Simulation summary

Task: estimate the r2SCAN meta-GGA result for a (010)-oriented surface of PaSbO5 (space group No. 64) (remark: may be polar).
Answer: surface energy 1.42 J/m²

Q: What does HSE06, as a correction to r²SCAN give for a (001)-oriented surface of AcNbO4 (space group No. 88)?
A: The electron affinity by HSE06 is 1.81 eV and the ionisation energy by HSE06 is 7.86 eV.

Q: What does r2SCAN meta-GGA give for Ca11Fe2N10 (space group No. 8)?
A: The energy of formation is -0.89 eV per atom.

Task: estimate the HSE06 hybrid DFT result for Zn2Sn2SbP3 (space group C2).
Answer: computed least direct gap 1.02 eV and computed band gap with spin-orbit coupling 0.96 eV

Q: What does r2SCAN meta-GGA give for ThCu2 (space group No. 191)?
A: The volume is 19.2 Å³ per atom.
Experimentally, ThCu2 (P6/mmm) has a volume of 19.29 Å³/atom (diffraction).

Q: What does r2SCAN meta-GGA give for alpha-B6O?
A: The net moment is 0.00 μB per atom.

Q: What does r²SCAN+rVV10 give for KEuAsSe3 (space group No. 14)?
A: The volume is 27.9 Å³ per atom.

Task: estimate the GGA-PBEsol result for C15 ScAl2.
Answer: mean energy of a set of vacancies 1.78 eV

Task: estimate the r2SCAN meta-GGA result for RbZnPO4 (space group P21).
Answer: energy of formation -2.31 eV per atom

Task: estimate the B3LYP result for LaLu7Bi8O32 (space group No. 79).
Answer: computed band gap 2.39 eV

Q: What does HSE06, as a correction to r²SCAN+rVV10 give for a (0001)-oriented surface of ZnC2S2O6F6 (space group No. 148)?
A: The ionisation energy by HSE06 is 8.93 eV and the electron affinity by HSE06 at the most stable face is 0.79 eV.

Q: What does r²SCANh give for YCu18Sc17O36 (space group No. 164)?
A: The computed band gap is 3.37 eV.

Task: estimate the the study of adsorption in HSE06 (starting from r²SCAN's structures) result for a (0001)-oriented surface of Hf2AgN (space group No. 194).
Answer: adsorption energy of O by HSE06 -3.24 eV, adsorption energy of S by HSE06 -3.59 eV and adsorption energy of O less that of S by HSE06 0.351 eV

Q: What does r2SCAN meta-GGA give for Ba2TiSi2O8 (space group No. 100) (remark: without LO-TO splitting)?
A: The top optical phonon is 1036 cm⁻¹.

Q: What does r2SCAN meta-GGA give for Na2La2Pd24As16O (space group Amm2) (no spin)?
A: The energy of formation is -0.54 eV per atom.

Task: estimate the the study of doping limits (r²SCAN+rVV10, against HSE06's band edges) result for Bi2SnSe4 (space group R-3m).
Answer: n-type doping limit below the conduction-band bottom 0.10 eV, p-type doping limit above the valence-band top 0.37 eV and higher doping limit 0.37 eV

Q: What does r2SCAN meta-GGA give for La2Pt3CuSi4 (space group No. 115)?
A: The volume is 18.1 Å³ per atom.

Task: estimate the r²SCAN, against HSE06's band edges result for Pd substituting for B (Pd_B) in β-SiB3.
Answer: defect's donor level, below the conduction-band bottom 0.93 eV, defect's acceptor level, above the valence-band top 1.60 eV and defect's deepest level, from the nearer band edge 0.93 eV

Q: What does the study of a molecule's splitting in DFT (r²SCAN, on a path from the gas that only a learned potential relaxed) give for a (0001)-oriented surface of Ni2HfSi (space group No. 194) (remark: on the Hf side of (0001))?
A: The barrier to splitting gaseous H2S in r2SCAN is 0.00 eV.

Task: estimate the r2SCAN meta-GGA result for TmFe4Si2 (space group Pnnm) (no spin).
Answer: volume 12.7 Å³ per atom

Q: What does the study of a defect (r²SCAN+rVV10, against HSE06's band edges) give for an Ag interstitial defect (Ag_i) in Cs2In2Sb3 (space group No. 14)?
A: The defect's formation energy in mid-gap, under the growth that favours it is 0.77 eV and the interstitial's formation energy in mid-gap, from its element is 0.77 eV.

Task: estimate the r2SCAN meta-GGA result for a (101)-oriented surface of Sc2NiGa8 (space group No. 123) (spin-unpolarized).
Answer: surface energy 1.14 J/m²

Task: estimate the derived from HSE06, and from the study of self-trapping (r²SCAN+rVV10, with the carrier's self-interaction removed), with any spin-orbit correction result for Si2H2S3 (space group No. 114).
Answer: computed band gap, with any spin-orbit shift, less the depth of the self-trapped hole's level 3.45 eV

Task: estimate the r2SCAN meta-GGA result for a (100)-oriented surface of RhSb3 (space group No. 204).
Answer: adsorption energy of O by r2SCAN 0.76 eV